Simulation summary

When B19 MoPt (lattice constants ordered as b < a < c) is calculated with RPBE, the lattice constant a is 4.521 Å, the lattice constant b is 2.764 Å and the lattice constant c is 4.994 Å. In the lab, it shows a = 4.475, b = 2.729, c = 4.914 Å (on the paper's own axes).
When gaseous LuMe (name: methyllutetium) is calculated with ωB97X-D3(BJ), the Hirshfeld charge on the Lu atom is 0.32 e and the Hirshfeld charge on the methyl ligand is -0.32 e.
When the aqueous reaction H2O + [Si(OH)3(OGa(OH)3)]⁻ → Si(OH)4 + [Ga(OH)4]⁻ (non-ionized species at 1 mol·L⁻¹ in pure water, solvent not modeled explicitly) is calculated with PBE0-D3(BJ)/SMD//B3LYP-D4 (remark: checked against only a few measurements), the Gibbs energy of reaction at 25 °C is 19.9 kJ/mol.
When the surface reaction Al(CH₃)₂ClF* + TiF₃* → Ti(CH₃)F₃* + Al(CH₃)ClF* on the Al-terminated γ-TiAl(110) surface is calculated with harmonic transition-state theory on r2SCAN+rVV10//rev-vdW-DF2 (remark: the same calculation in rev-vdW-DF2 missed its lab check on barriers; the energy of spin polarization is rev-vdW-DF2's; the saddle is only one stage's, and another may be higher; the barrier may be too low, as DFT didn't follow the whole path; DFT didn't follow the whole path; the slab's lower magnetic state isn't used), the log10 of the forward rate constant in s⁻¹ (200 °C, per site at unit coverages) is 6.4, the log10 of the forward rate constant in s⁻¹ (300 °C, per site at unit coverages) is 7.4 and the log10 of the forward rate constant in s⁻¹ (400 °C, per site at unit coverages) is 8.0.
When the reaction AlH3Cl* + IrCl2* → AlH2Cl* + IrHCl2* on Ir(111) is calculated with harmonic transition-state theory on RPBE//rev-vdW-DF2 (remark: a bond is so stretched that an adsorbate may be little more than its pieces; the barrier may be far too high, as the path may not begin at the reactant's lowest pose; only an estimate, as no saddle converged), the log10 of the forward rate constant in s⁻¹ (200 °C, per site at unit coverages) is 6.5, the log10 of the forward rate constant in s⁻¹ (300 °C, per site at unit coverages) is 7.6, the log10 of the forward rate constant in s⁻¹ (400 °C, per site at unit coverages) is 8.3 and the log10 of the backward rate constant in s⁻¹ (300 °C, per site at unit coverages) is 7.2.
When the bond scission of adsorbed CH₃NH that gives CH₃* and NH* on the Si-terminated (101̄2) surface of NbSi₂ is calculated with r2SCAN+rVV10//rev-vdW-DF2 (remark: not checked against measurements; the surface itself rearranges), the reaction energy (each species adsorbed separately) is -0.77 eV.
We ran HISS on an O-vacancy defect close to the Al₂O₃ (amorphous)/ZnO(112̄0) heterointerface (2.3 Å into the ZnO from interface 1, total charge +1, reaction: H in the O vacancy → the vacancy + H on a nearby anion) (remark: one path at one site in one model; not checked against measurements) and found that its forward barrier is 1.83 eV.
We ran RPBE + Boltzmann transport with electron-phonon scattering on face-centered cubic Ba (remark: the same calculation in r2SCAN missed its lab check on Hall coefficients for a constant mean free path; the lattice has imaginary phonons at 295 K in one or more functionals) and found that its ordinary weak-field Hall coefficient at 295 K (negative if electron-like) is 40.9 ×10⁻¹⁰ m³/C and its phonon-limited Hall mobility at 295 K is 65 cm²/(V s).
When the surface reaction CpAl(CH₃CH(CH₂)CH₃)2(ads) → Al(CH₃CH(CH₂)CH₃)2(ads) + Cp(ads) on Al/Co-terminated CoAl(110) is calculated with rev-vdW-DF2 (remark: this method missed its lab check; the barrier may be too low, as DFT didn't follow the whole path), the activation barrier from the adsorbed reactant is 0.61 eV and the energy of the transition state relative to the gas-phase reactant is -2.39 eV.
When an O atom (bonded to 1 In, 1 Ga and 1 Zn; 3.58 Å from the defect) at an O vacancy (charge 0; the missing O was bonded to 2 In and 2 Zn; nearest metals Zn at 1.6 Å, Zn at 1.9 Å, In at 2.1 Å, In at 2.5 Å and Ga at 3.4 Å) in amorphous In-Ga-Zn oxide (In:Ga:Zn = 2:1:1) is calculated with r2SCAN meta-GGA (remark: such values missed their lab check; a learned potential made the glass), the quadrupole coupling C_Q of ¹⁷O is 5.33 MHz and the field-gradient asymmetry η is 0.55.
When the gas-phase abstraction B(CH3)3 + H → B(CH2)(CH3)2 + H2 is calculated with transition-state theory with Eckart tunneling on ωB97M-V//ωB97X-D3(BJ), the log10 of the reaction probability per collision (100 °C, high-pressure limit) is -4.9, the log10 of the reaction probability per collision (200 °C, high-pressure limit) is -4.3, the log10 of the reaction probability per collision (300 °C, high-pressure limit) is -3.8 and the log10 of the reaction probability per collision (400 °C, high-pressure limit) is -3.5.
We ran r2SCAN on HSE06 geometries on v_Si in zinc blende SiGe (an ordered alloy, charge -3, spin 1/2, about C2v symmetry, nucleus: Si with 4 Ge at 2.40 Å, 6.23 Å from the atom with the most spin, mean of 4 alike) (remark: the isotropic part lacks core polarization) and found that its isotropic ²⁹Si hyperfine coupling a is -7.67 MHz and its axial ²⁹Si hyperfine coupling b (A∥ = a + 2b) is -0.97 MHz.